{"compound": "InGaTe2", "system": "sheet", "method": "HSE06@PBE", "conduction band minimum below the vacuum level [eV]": 3.86}
{"compound": "Rb4CdAsP", "space_group": "R3m", "method": "DFT (PBEsol)", "me* [m_e]": 0.24}
{"compound": "BaBF4I", "space_group": "F-43m, cubic", "method": "DFT (PBE)", "wavenumber of the lowest-lying optical phonon at the Brillouin zone centre (negative if imaginary) [1/cm]": 28.34, "average high-frequency dielectric constant": 2.819, "directionally averaged long-wavelength refractive index": 1.679, "birefringence (ne − no)": 0.000}
{"compound": "half-Heusler TaFeSb", "space_group": "F-43m, cubic", "system": "-0.5% biaxial strain in the (001) plane", "method": "GW (G₀W₀@PBE)", "calculated direct gap Eg,dir [eV]": 1.066}
{"compound": "PdAuAgIn", "space_group": "F-43m, cubic", "system": "-0.75% biaxial strain in the (111) plane", "method": "DFT-LDA", "unit cell dimension a [Å]": 6.403, "mass density [g/cm3]": 13.31, "mean nearest-neighbour (NN) spacing [Å]": 2.763, "shortest center-to-vertex distance in the Ag coordination polyhedron [Å]": 2.763, "longest Ag bond length in the first coordination shell [Å]": 2.801, "out-of-plane strain normal to (111) [%]": 0.674}
{"compound": "Ag2In", "space_group": "R-3m, rhombohedral", "method": "DFT (PBEsol)", "D(E) averaged from about 0.2 eV below to about 0.2 eV above EF [states/eV per atom]": 0.310, "mean magnitude of the group velocity on the Fermi surface [10⁵ m/s]": 11.52, "ħω_p (directional average) [eV]": 8.619, "ab-plane unscreened plasma frequency [eV]": 8.789, "bare c-axis plasma frequency ωp,c [eV]": 8.268, "direction-averaged ρλ [10⁻¹⁶ Ω m²]": 8.657}
{"compound": "ScCu2InO4", "space_group": "C2/m, monoclinic", "method": "r2SCAN meta-GGA", "calculated band gap [eV]": 1.49}
{"compound": "zinc-blende gallium(III) antimonide", "space_group": "F-43m, cubic", "method": "PET-MAD-S 1.6 (machine-learned potential)", "Hill shear modulus [GPa]": 28.73, "Young's modulus (Voigt–Reuss–Hill average) [GPa]": 72.00, "stiffness matrix element C11 [GPa]": 74.47, "stiffness matrix element C12 [GPa]": 35.66, "stiffness matrix element C44 [GPa]": 37.37, "ν_VRH": 0.253, "experiment": "shear modulus = 34 GPa (polycrystal, 298 K), Young's modulus = 76 GPa (sphalerite), C11 = 88.42 GPa (zincblende, 298 K), C12 = 40.23 GPa (single crystal, 300 K), C44 = 43.22 GPa (single crystal, 300 K), Poisson's ratio = 0.3 (sphalerite)"}
{"compound": "MoSeTe", "space_group": "P63mc", "system": "+1% biaxial strain in the (0001) plane", "method": "HSE06@PBE", "calculated direct gap Eg,dir [eV]": 1.678}
{"compound": "FePdNiPt", "space_group": "P4/mmm, tetragonal", "system": "-1.2% biaxial strain in the (001) plane", "method": "DFT (PBEsol)", "volume [Å³ per atom]": 12.9}
{"compound": "W4S5Se3", "space_group": "Pm, monoclinic", "system": "+0.5% biaxial strain in the (001) plane", "method": "GFN1-xTB (tight binding)", "remark": "doubtful", "harmonic mean of the directional hole effective masses [m_e]": 0.727}
{"compound": "NbTa5", "space_group": "Cmmm, orthorhombic", "method": "PET-OMAD-S (machine-learned potential)", "wavenumber of the lowest-lying optical phonon at the Brillouin zone centre (negative if imaginary) [1/cm]": 62.56}
{"compound": "Cd2Zn2S3Te", "space_group": "P3m1, trigonal", "method": "DFT (PBEsol)", "heat of formation [eV per atom]": -0.56}
{"compound": "Li2NiH4", "space_group": "I4/mmm, tetragonal", "system": "on the lattice of Li2PdH4", "method": "MACE-MPA-0+D3(BJ) (machine-learned potential)", "bulk modulus K [GPa]": 20}
{"compound": "CuGaSiO4", "space_group": "Cc, monoclinic", "method": "SevenNet-l3i5 (machine-learned potential)", "remark": "doubtful: it relaxed to a cell whose proportions differ from the given one's by over 8%; without LO-TO splitting", "highest Γ-point phonon frequency [1/cm]": 978}
{"compound": "Sn4SeTe3", "space_group": "P4/mmm, tetragonal", "system": "on the lattice of Ge4SeTe3", "method": "r2SCAN meta-GGA", "mean nearest-neighbour (NN) spacing [Å]": 2.907, "mean distance between the tin site and the 6 closest atoms [Å]": 2.947}
{"compound": "SnSi", "space_group": "F-43m, cubic", "system": "-4.5% biaxial strain in the (111) plane", "method": "GFN1-xTB (tight binding)", "strain-induced change in total energy [meV/atom]": 37.47, "average of the two in-plane principal stresses (tension taken as positive) [GPa]": -4.911}
{"compound": "Cu2TlTe2", "space_group": "I4/mmm, tetragonal", "method": "PET-MAD-S 1.6 (machine-learned potential)", "volume [Å³ per atom]": 24.8}
{"compound": "In2SeS", "system": "sheet", "method": "PET-OMAD-S (machine-learned potential)", "mean 2D Young's modulus [N/m]": 48.17}
{"compound": "HfTiO4 (hafnium titanate)", "space_group": "Pc, monoclinic", "system": "+0.75% uniaxial strain along [001]", "method": "r2SCAN meta-GGA", "remark": "doubtful", "me* [m_e]": 2.69}
{"compound": "Al2NCl", "space_group": "P3m1, trigonal", "system": "at 2 GPa", "method": "rVV10", "calculated band gap [eV]": 0.00}
{"compound": "SrTiO3", "space_group": "P4/mbm", "system": "on the lattice of SrHfO3", "method": "DFT-LDA", "calculated band gap [eV]": 1.53, "experiment": "unstrained SrTiO3 (perovskite, Pm-3m): band gap = 3.25 eV (ellipsometry)"}
{"compound": "Al2PSb", "space_group": "F-43m", "method": "RPBE", "remark": "doubtful: it includes the strain energy of another functional's geometry", "heat of formation [eV per atom]": -0.32}
{"compound": "TiMoSe4", "system": "sheet, on the lattice of WMoSe4", "method": "DFT-LDA", "D(E) averaged from about 0.2 eV below to about 0.2 eV above EF [states/eV per atom]": 0.585}